Computed values

We ran PBEsol on LuYO3 (R3c) and found that its length of lattice vector a is 5.683 Å, its cell length c is 14.82 Å, its crystallographic density Dx is 7.494 g/cm³ and its mean nearest-neighbour (NN) spacing is 2.183 Å. We ran rev-vdW-DF2 on Ge8SSe7 (Cm) (uniaxial strain ε = -1.5% along [010]) and found that its length of lattice vector a is 8.934 Å, its cell length b is 7.609 Å, its cell length c is 10.95 Å, its crystallographic density Dx is 5.201 g/cm³, its mean nearest-neighbour (NN) spacing is 2.556 Å and its shortest Se–X distance (X in the first shell) is 2.583 Å. When CsCl-type RuSc (at 12 gigapascals) is calculated with PBEsol, the length of lattice vector a is 3.099 Å, the crystallographic density Dx is 8.145 g/cm³, the mean nearest-neighbour (NN) spacing is 2.684 Å, the shortest Ru–X distance (X in the first shell) is 2.684 Å, the maximum first-shell bond length around ruthenium is 2.684 Å and the (V − V0)/V0 is -6.451 %. As measured, RuSc (B2, Pm-3m) at ambient pressure has a density of 7.4 g/cm³. As measured, RuSc (Pm-3m) at ambient pressure has a = 3.203 Å (diffraction). When LiNbO3-type FeTiO3 (+2.25% biaxial strain parallel to (0001)) is calculated with PBEsol, the length of lattice vector a is 5.151 Å, the cell length c is 13.47 Å, the crystallographic density Dx is 4.882 g/cm³, the mean nearest-neighbour (NN) spacing is 1.935 Å, the shortest Fe–X distance (X in the first shell) is 2.042 Å and the maximum first-shell bond length around iron is 2.142 Å. In experiments on unstrained FeTiO3 (R3c), a = 5.123, c = 13.76 Å (powder diffraction). In experiments on unstrained FeTiO3 (wangdaodeite (LiNbO3 type), R3c), the density is 4.9 g/cm³. We ran PBE on WHfO5 (Pmm2) and found that its length of lattice vector a is 3.846 Å, its cell length b is 8.059 Å, its cell length c is 6.211 Å, its crystallographic density Dx is 7.631 g/cm³ and its mean nearest-neighbour (NN) spacing is 1.890 Å. When rhombohedral BiAgSe2 (R-3m) (uniaxial strain ε = +2.4% along [11-20]) is calculated with PBEsol, the length of lattice vector a is 4.140 Å, the cell length c is 19.04 Å, the crystallographic density Dx is 8.250 g/cm³, the mean nearest-neighbour (NN) spacing is 2.826 Å, the shortest Se–X distance (X in the first shell) is 2.785 Å and the maximum first-shell bond length around selenium is 2.961 Å. Experimentally, unstrained BiAgSe2 (R-3m) has a = 4.165, c = 19.793 Å (diffraction). Experimentally, unstrained BiAgSe2 (room-temperature phase, hexagonal, P-3m1) has a density of 7.94 g/cm³ (298 K, X-ray). We ran PBE on Al5N2PAs2 (R3m) (-2.4% uniaxial strain along [0001]) and found that its length of lattice vector a is 3.665 Å, its cell length c is 44.35 Å, its crystallographic density Dx is 3.319 g/cm³, its mean nearest-neighbour (NN) spacing is 2.129 Å, its shortest As–X distance (X in the first shell) is 2.344 Å and its maximum first-shell bond length around arsenic is 2.414 Å. When ScGa3O6 (Cm) (at 4 gigapascals) is calculated with PBE, the length of lattice vector a is 11.19 Å, the cell length b is 3.069 Å, the cell length c is 6.493 Å, the crystallographic density Dx is 5.415 g/cm³, the mean nearest-neighbour (NN) spacing is 1.932 Å and the average Sc-site bond length (4 nearest neighbors) is 2.015 Å. We ran PBE on stannite SnCdCu2Se4 (+3% biaxial strain parallel to (001)) and found that its length of lattice vector a is 6.086 Å, its cell length c is 11.14 Å, its crystallographic density Dx is 5.426 g/cm³, its mean nearest-neighbour (NN) spacing is 2.516 Å, its shortest Cu–X distance (X in the first shell) is 2.462 Å and its maximum first-shell bond length around copper is 2.462 Å. As measured, unstrained SnCdCu2Se4 (tetragonal, I-42m) has a = 5.834 Å and a density of 5.78 g/cm³ (calculated from lattice parameters, X-ray). We ran PBE+U on Al2Eu4Si3 (P6_3/mmc) and found that its length of lattice vector a is 5.713 Å and its cell length c is 16.30 Å. We ran PBEsol on a sheet of BiSb3Se2Te4 (+0.5% uniaxial strain along a shortest lattice vector) and found that its length of lattice vector a is 4.205 Å, its cell length b is 7.249 Å, its mean nearest-neighbour (NN) spacing is 2.971 Å, its thickness excluding van der Waals radii is 7.077 Å, its shortest Te–X distance (X in the first shell) is 2.937 Å and its maximum first-shell bond length around tellurium is 3.040 Å. We ran PBEsol on NbTaV2O8 (Imm2) (non-spin-polarized) and found that its length of lattice vector a is 6.600 Å, its cell length b is 6.626 Å, its cell length c is 5.810 Å, its crystallographic density Dx is 6.584 g/cm³ and its mean nearest-neighbour (NN) spacing is 1.934 Å. We ran PBE+D3(BJ) on 1T-PtSe2 (P-3m1) and found that its length of lattice vector a is 3.773 Å, its cell length c is 4.810 Å, its crystallographic density Dx is 9.885 g/cm³, its mean nearest-neighbour (NN) spacing is 2.526 Å and its minimum distance from Pt to any other atom is 2.526 Å. Measurements on it find a = 3.72, c = 5.06 Å (CdI2 type (C6)) and a density of 9.53 g/cm³. When Ga4In4SSe7 (P3m1) (at 2 gigapascals) is calculated with PBE+D3(BJ), the length of lattice vector a is 3.828 Å, the cell length c is 31.38 Å, the crystallographic density Dx is 5.517 g/cm³ and the mean nearest-neighbour (NN) spacing is 2.526 Å. When SnSi6Ge7 (R3) is calculated with PBEsol, the length of lattice vector a is 10.53 Å, the cell length c is 9.748 Å, the crystallographic density Dx is 4.236 g/cm³, the mean nearest-neighbour (NN) spacing is 2.416 Å, the shortest Ge–X distance (X in the first shell) is 2.395 Å and the maximum first-shell bond length around germanium is 2.611 Å. When BiScNa2Sb (P4/nmm) (+1.6% biaxial strain parallel to (001)) is calculated with PBEsol, the length of lattice vector a is 4.299 Å, the cell length c is 16.78 Å, the crystallographic density Dx is 4.517 g/cm³, the mean nearest-neighbour (NN) spacing is 3.077 Å, the shortest Bi–X distance (X in the first shell) is 3.050 Å and the maximum first-shell bond length around bismuth is 3.486 Å. When Pt3Fe (P4/mmm) is calculated with PBE, the length of lattice vector a is 3.918 Å, the cell length c is 3.876 Å, the crystallographic density Dx is 17.89 g/cm³, the mean nearest-neighbour (NN) spacing is 2.756 Å, the shortest Pt–X distance (X in the first shell) is 2.756 Å and the maximum first-shell bond length around platinum is 2.770 Å. When Pt3Fe (isoferroplatinum, Pm-3m) is measured, the density is 18.41 g/cm³ (calculated from X-ray cell). We ran LDA on CdPbS2 (R3m) and found that its length of lattice vector a is 4.119 Å, its cell length c is 23.10 Å, its crystallographic density Dx is 5.633 g/cm³ and its mean nearest-neighbour (NN) spacing is 2.570 Å. When CaCuP (P63/mmc) (+0.75% biaxial strain in the (0001) plane) is calculated with r2SCAN, the length of lattice vector a is 4.044 Å, the cell length c is 7.860 Å, the crystallographic density Dx is 4.016 g/cm³, the mean nearest-neighbour (NN) spacing is 2.574 Å, the shortest Cu–X distance (X in the first shell) is 2.335 Å and the maximum first-shell bond length around copper is 2.335 Å. As measured, unstrained CaCuP (P63/mmc) has a = 4.055 Å (X-ray diffraction). When V3MoO8 (Cm) (at 12 gigapascals) is calculated with r2SCAN, the length of lattice vector a is 12.15 Å, the cell length b is 3.653 Å, the cell length c is 6.243 Å, the crystallographic density Dx is 4.831 g/cm³, the mean nearest-neighbour (NN) spacing is 1.788 Å and the shortest Mo–X distance (X in the first shell) is 1.895 Å. We ran r2SCAN on MnGeO3 ilmenite (uniaxial strain ε = -2.4% along [0001]) and found that its length of lattice vector a is 5.045 Å, its cell length c is 14.02 Å, its crystallographic density Dx is 5.659 g/cm³, its mean nearest-neighbour (NN) spacing is 1.916 Å, its shortest O–X distance (X in the first shell) is 1.876 Å and its maximum first-shell bond length around oxygen is 2.076 Å. Experiment gives MnGeO3 (ilmenite, R-3) a = 5.015 Å (high-pressure phase). Experiment gives unstrained MnGeO3 (orthopyroxene (enstatite type), Pbca) a density of 4.777 g/cm³ (X-ray lattice constants). We ran r2SCAN on AgCrS2 (R3m) (-1% uniaxial strain along [0001]) and found that its length of lattice vector a is 3.540 Å, its cell length c is 20.15 Å, its crystallographic density Dx is 5.101 g/cm³, its mean nearest-neighbour (NN) spacing is 2.405 Å, its shortest Cr–X distance (X in the first shell) is 2.388 Å and its maximum first-shell bond length around chromium is 2.446 Å. Experimentally, unstrained AgCrS2 (rhombohedral, R3m) has a = 3.498, c = 20.537 Å (300 K, hexagonal setting, neutron powder diffraction). When Al11GaCrTi3 (P4mm) is calculated with PBE, the length of lattice vector a is 3.882 Å and the cell length c is 16.50 Å. We ran PBE on Sn3Si2C3 (Amm2) (at 3 gigapascals) and found that its length of lattice vector a is 3.375 Å, its cell length b is 6.171 Å, its cell length c is 13.60 Å, its crystallographic density Dx is 5.255 g/cm³, its mean nearest-neighbour (NN) spacing is 1.988 Å and its shortest Si–X distance (X in the first shell) is 2.120 Å. We ran PBE on Hf3ZrO8 (Cmmm) and found that its length of lattice vector a is 6.888 Å, its cell length b is 6.895 Å, its cell length c is 6.479 Å, its crystallographic density Dx is 8.145 g/cm³, its mean nearest-neighbour (NN) spacing is 2.099 Å and its shortest O–X distance (X in the first shell) is 2.095 Å. When Tl2Te5 (I4/m) is calculated with PBEsol, the length of lattice vector a is 7.965 Å, the cell length c is 7.401 Å, the crystallographic density Dx is 7.404 g/cm³ and the mean nearest-neighbour (NN) spacing is 2.923 Å. When MoNbS4 (Pmma) (at 2 gigapascals) is calculated with rVV10, the length of lattice vector a is 11.94 Å, the cell length b is 3.282 Å, the cell length c is 5.691 Å, the crystallographic density Dx is 4.722 g/cm³ and the mean nearest-neighbour (NN) spacing is 2.447 Å. We ran PBEsol on NiPdSi2 (Pmn2_1) (uniaxial strain ε = -2.4% along [010]) and found that its length of lattice vector a is 3.444 Å, its cell length b is 5.241 Å, its cell length c is 5.826 Å, its crystallographic density Dx is 6.988 g/cm³, its mean nearest-neighbour (NN) spacing is 2.330 Å and its shortest Si–X distance (X in the first shell) is 2.322 Å. When NiFeSi2 (Pmn2_1) (-1.5% biaxial strain parallel to (001)) is calculated with PBEsol, the length of lattice vector a is 2.885 Å, the cell length b is 5.218 Å, the cell length c is 6.048 Å, the crystallographic density Dx is 6.226 g/cm³, the mean nearest-neighbour (NN) spacing is 2.257 Å and the shortest Si–X distance (X in the first shell) is 2.245 Å. We ran PBE+D3(BJ) on PtTiS4 (C2/m) (at 3 gigapascals) and found that its length of lattice vector a is 21.75 Å, its cell length b is 3.509 Å, its cell length c is 5.606 Å, its crystallographic density Dx is 5.775 g/cm³, its mean nearest-neighbour (NN) spacing is 2.316 Å and its average Ti-site bond length (6 nearest neighbors) is 2.434 Å. When Ba3HfTi2O9 (P4/mmm) (+2% uniaxial strain along [001]) is calculated with PBE, the length of lattice vector a is 4.076 Å, the cell length c is 12.43 Å, the crystallographic density Dx is 6.676 g/cm³, the mean nearest-neighbour (NN) spacing is 2.194 Å, the shortest Hf–X distance (X in the first shell) is 2.038 Å and the maximum first-shell bond length around hafnium is 2.176 Å. We ran PBE on CrY2B2 (P4_2/mnm) and found that its length of lattice vector a is 5.832 Å and its cell length c is 9.988 Å.